First-principles data

Task: estimate the PBEsol result for monoclinic hafnium niobium nitride (HfNbN2) (space group C2/m) (chemically ordered, R-3m).
Answer: calculated band gap 0.00 eV

Task: estimate the HSE06 result for tetragonal lanthanum tantalum oxide (LaTaO4) (space group P-4m2).
Answer: calculated band gap 3.55 eV

Q: What does optB88-vdW give for a two-dimensional structure of Ge2SSe (biaxially strained in plane by +1%)?
A: The calculated band gap is 1.60 eV.

Q: What does LDA give for Pd5Ge2Si3 (space group C2/m) (at 2 GPa)?
A: The calculated band gap is 0.00 eV.

Experimentally, CrSb2 (Pnnm) has a band gap of 0.1 eV (single crystal, activated resistivity).
Q: What does WC give for CuAl2-type CrSb2 (space group I4/mcm) (AFM, alternating (100) planes)?
A: The calculated band gap is 0.00 eV.

Task: estimate the PBE0@PBE result for tetragonal indium gallium nitride (InGa2N3) (space group I-4m2) (+2% uniaxial strain parallel to [001]).
Answer: calculated band gap 2.35 eV

Q: What does HSE06@PBE give for Cs2AgSbCl6 double perovskite (space group Fm-3m) (shear strain of +1.8% between the [110] and [001] directions)?
A: The calculated band gap is 2.16 eV.

Experiment gives GeSe (Pnma) a band gap of 1.2 eV (optical).
Task: estimate the r2SCAN+rVV10 result for alpha-GeSe (space group Pnma).
Answer: calculated band gap 1.02 eV

Q: What does MS2 give for monoclinic hafnium tungsten molybdenum nitride (Hf2WMoN4) (space group C2/m) (under 4.5 GPa)?
A: The calculated band gap is 0.00 eV.

Task: estimate the PBEsol result for trigonal magnesium mercury telluride (MgHg2Te3) (space group P3m1).
Answer: calculated band gap 0.00 eV

In experiments on BaS (Fm-3m), the band gap is 3.78 eV (rock salt, indirect).
Task: estimate the GW (G0W0 from LDA) result for rock-salt BaS (space group Fm-3m).
Answer: calculated band gap 3.65 eV

Q: What does r2SCAN give for monoclinic Ge2Sb2SeSTe3 (space group Cm) (under 2 GPa) (remark: doubtful: the gap is so narrow that the bands may be crossed or inverted)?
A: The calculated band gap is 0.08 eV.

Q: What does HSE06@PBE give for monoclinic ZnAl2Se2Te2 (space group C2)?
A: The calculated band gap is 2.21 eV.

Task: estimate the PBE result for monoclinic Hf3Si3N8 (space group C2).
Answer: calculated band gap 1.91 eV

Task: estimate the PBEsol result for a sheet of WMo3O12 (+0.5% uniaxial strain in its plane, at right angles to a shortest lattice vector) (remark: doubtful: the gap is so narrow that the bands may be crossed or inverted).
Answer: calculated band gap 0.07 eV

Measurements on InS (β, orthorhombic, Pnnm) find a band gap of 2.07 eV (indirect).
Task: estimate the PBE+D3(BJ) result for cubic indium sulfide (InS) (space group F-43m).
Answer: calculated band gap 0.00 eV

As measured, SiC (F-43m) has a band gap of 2.39 eV (3C, 298 K).
Q: What does RPBE give for zinc-blende SiC?
A: The calculated band gap is 1.48 eV.

Q: What does PBEsol give for monoclinic LaCuSTe (space group P21/c) ((010) plane strained biaxially by -1.5%)?
A: The calculated band gap is 0.29 eV.

Task: estimate the r2SCAN0 result for rhombohedral potassium sodium iodide (KNaI2) (space group R-3m) ((0001)-plane biaxial strain: +3%, cell clamped out of plane).
Answer: calculated band gap 5.70 eV

Q: What does HSE06 give for tetragonal lutetium bismuth aluminum oxide (LuBiAl2O6) (space group P4/mmm)?
A: The calculated band gap is 3.76 eV.

In experiments on ZrO2 (phase not stated), the band gap is 5.8 eV.
Q: What does PBEsol0 give for rutile-type ZrO2 (space group P42/mnm)?
A: The calculated band gap is 5.96 eV.

In the lab, unstrained MgF2 (P42/mnm) shows a band gap of 12.4 eV (reflectance).
Task: estimate the r2SCAN result for rutile MgF2 (space group P42/mnm) (-4.5% uniaxial strain along [100], other dimensions held).
Answer: calculated band gap 8.36 eV

In the lab, WSSe (P3m1) shows an optical gap of 1.84 eV (film, 1 layer, photoluminescence band centre).
Task: estimate the RPBE result for trigonal WSSe (space group P-3m1) (-0.75% uniaxial strain parallel to [11-20]).
Answer: calculated band gap 0.75 eV

Task: estimate the vdW-DF2 result for hexagonal Mn2SbP2 (space group P63/mmc).
Answer: calculated band gap 0.00 eV